Hf2ZrTiS8 (P2/m), +4.5% uniaxial strain along [010] | r2SCAN+rVV10 | mean atomic volume: 22.3 Å³ per atom
trigonal ordered NbS1.5Se0.5 (#164) | GFN1-xTB (tight binding) | mean atomic volume: 16.7 Å³ per atom
cubic RuSi2 (#225) | PET-MAD-S 1.6 (machine-learned potential) | mean atomic volume: 14.8 Å³ per atom
cubic sodium selenoantimonate | PET-OMAD-S (machine-learned potential) | mean atomic volume: 25.4 Å³ per atom [expt.: volume 26.38 Å³/atom (diffraction)]
trigonal InAlGaP3 (#156), P3m1 configuration, 33% heteroatomic pairs | PET-OMAD-S+D3(BJ) (machine-learned potential) | mean atomic volume: 21.3 Å³ per atom
cubic TlLa3 (#221), -1.2% (001) biaxial strain | CHGNet 0.3.0 (machine-learned potential) | mean atomic volume: 32.9 Å³ per atom [expt.: unstrained TlLa3 (Pm-3m): volume 32.39 Å³/atom (diffraction)]
rhombohedral AlBiTiScO6 (#146), -1.6% (0001) biaxial strain | CHGNet 0.3.0 (machine-learned potential) | mean atomic volume: 11.6 Å³ per atom
rhombohedral Cu6Nb7 (#166) | RPBE | mean atomic volume: 15.6 Å³ per atom
wurtzite Si0.5Ge0.5 (#186), +1% (0001) biaxial strain | PBEsol | mean atomic volume: 21.6 Å³ per atom
tetragonal Nb2EuRb2O7 (#139) | PBE+U | mean atomic volume: 15.7 Å³ per atom
CuAu-type In0.5Ga0.5P | revPBE | mean atomic volume: 24.4 Å³ per atom
3R-copper aluminum oxide | PBE | mean atomic volume: 10.3 Å³ per atom [expt.: volume 10.04 Å³/atom (diffraction)]
MgZnO2 (P4/mmm), -2.4% uniaxial strain along [110] | PBE | mean atomic volume: 9.8 Å³ per atom
hexagonal TaZrN2 (#174) | PBEsol | mean atomic volume: 11.9 Å³ per atom
monoclinic RuMoSe2Te2 (#10), external pressure of 2 GPa | PBE | mean atomic volume: 21.4 Å³ per atom
alpha-cristobalite silica (#92), +1% (100) biaxial strain | Tersoff (force field) | mean atomic volume: 15.5 Å³ per atom [expt.: unstrained SiO2 (P41212): volume 14.35 Å³/atom (diffraction)]
SrCd2As2 (P-3m1), +2% uniaxial strain along [1-100] | PBEsol | mean atomic volume: 25.3 Å³ per atom
rhombohedral SnMgCSe (#160) | RPBE | mean atomic volume: 23.3 Å³ per atom
orthorhombic ordered Ge0.5Si2Sn0.5C2 (#44), +1.5% (001) biaxial strain | PBEsol | mean atomic volume: 13.2 Å³ per atom
cubic gallium antimonide (#205), external pressure of 2 GPa | PET-OMAD-S (machine-learned potential) | mean atomic volume: 25.0 Å³ per atom
tetragonal ordered In0.75Al0.25 (#123) | r2SCAN | mean atomic volume: 23.8 Å³ per atom
hexagonal ordered CoPtSi0.5Ge0.5 (#187) | r2SCAN (remark: doubtful) | mean atomic volume: 13.5 Å³ per atom
Ge5Si (P3m1), +1% biaxial strain in the (0001) plane | PBEsol | mean atomic volume: 22.8 Å³ per atom
rhombohedral ordered HgSe0.25Te0.75 (#160), -3% (0001) biaxial strain | PBEsol | mean atomic volume: 32.0 Å³ per atom